Calculated properties

With HSE06, we obtain for Ca5Sb2Te2 (Cmce) a calculated least direct gap of 1.32 eV, a calculated band gap with spin-orbit coupling of 1.13 eV, a density of 4.08 g/cm³ and an energy above competing phases of 27 meV/atom. Calculations on lanthanum iron aluminum oxide (La2FeAlO6) (R-3) with r²SCAN+U yield a calculated least direct gap of 2.67 eV. Calculations on lanthanum scandium telluride (LaSc3Te6) (C2) with HSE06 yield a calculated least direct gap of 1.54 eV, a calculated band gap with spin-orbit coupling of 0.71 eV, a density of 5.18 g/cm³ and an energy above competing phases of 85 meV/atom. With HSE06, we obtain for SrSnGeO5 (P-1) a calculated least direct gap of 4.52 eV. Calculations on sodium strontium aluminum phosphide (NaSr2AlP3) (C2/m) with HSE06 yield a calculated least direct gap of 0.97 eV. Calculations on SrCaGa4O8 (P21) with HSE06 yield a calculated least direct gap of 4.72 eV and a calculated band gap with spin-orbit coupling of 4.72 eV. Calculations on CaGaON (Pca21) with HSE06 yield a calculated least direct gap of 3.10 eV, a calculated band gap with spin-orbit coupling of 3.10 eV, a density of 4.15 g/cm³ and an energy above competing phases of 168 meV/atom. Calculations on CsSbSe2 (P21/c) with HSE06 yield a calculated least direct gap of 2.19 eV. With HSE06, we obtain for rock-salt KCl (Fm-3m) a calculated least direct gap of 6.60 eV. Experiment gives it a band gap of 8.7 eV. With HSE06, we obtain for Ba2AgTeO6 (I4/m) a calculated least direct gap of 1.62 eV. Calculations on CuAl2Se3I (P1) with HSE06 yield a calculated least direct gap of 3.01 eV, a density of 4.38 g/cm³ and an energy above competing phases of 83 meV/atom. With HSE06, we obtain for monoclinic silver monoxide a calculated least direct gap of 1.35 eV, a calculated band gap with spin-orbit coupling of 1.07 eV, a density of 7.35 g/cm³ and an energy above competing phases of 150 meV/atom. Experiment gives it a band gap of 1.1 eV (upper end of a quoted experimental range) and a density of 7.483 g/cm³ (298 K). Calculations on Ba3Al2P4 (C2/c) with HSE06 yield a calculated least direct gap of 1.79 eV. Calculations on rubidium copper manganese sulfide (RbCuMnS2) (I-4m2) with HSE06 yield a calculated least direct gap of 3.09 eV. Calculations on Ca4MnO5 (R-3m) with HSE06 yield a calculated least direct gap of 4.28 eV. Calculations on Cd(NH2)I (Pmma) with HSE06 yield a calculated least direct gap of 3.62 eV. Calculations on ordered ZnSe0.8S0.2 (Imm2) with HSE06 yield a calculated least direct gap of 2.57 eV. In experiments on ZnSe0.8S0.2 (P63mc), the band gap is 2.84 eV (nanostructure, UV-vis absorption edge). With r²SCANh, we obtain for BaMg2Al2N4 (Cm) a calculated least direct gap of 3.56 eV, a calculated band gap with spin-orbit coupling of 3.33 eV, a density of 4.28 g/cm³ and an energy above competing phases of 6 meV/atom. Calculations on double perovskite lanthanum magnesium titanate with HSE06 yield a calculated least direct gap of 5.01 eV, a density of 6.10 g/cm³ and an energy above competing phases of -7 meV/atom. With HSE06, we obtain for Ga2GeO4F2 (Pnma) a calculated least direct gap of 5.06 eV, a calculated band gap with spin-orbit coupling of 5.06 eV, a density of 5.26 g/cm³ and an energy above competing phases of -40 meV/atom. With HSE06, we obtain for pyrochlore neodymium dititanate (remark: 4f levels left out) a calculated least direct gap of 4.47 eV. With HSE06, we obtain for BaZrTeO6 (P-31c) a calculated least direct gap of 4.66 eV and a calculated band gap with spin-orbit coupling of 4.65 eV. Calculations on melilite-type Ca2ZnGe2O7 with HSE06 yield a calculated least direct gap of 4.96 eV, a calculated band gap with spin-orbit coupling of 4.95 eV, a density of 4.05 g/cm³ and an energy above competing phases of 32 meV/atom. Calculations on ScAlCO (P63mc) with r2SCAN yield a calculated least direct gap of 2.67 eV.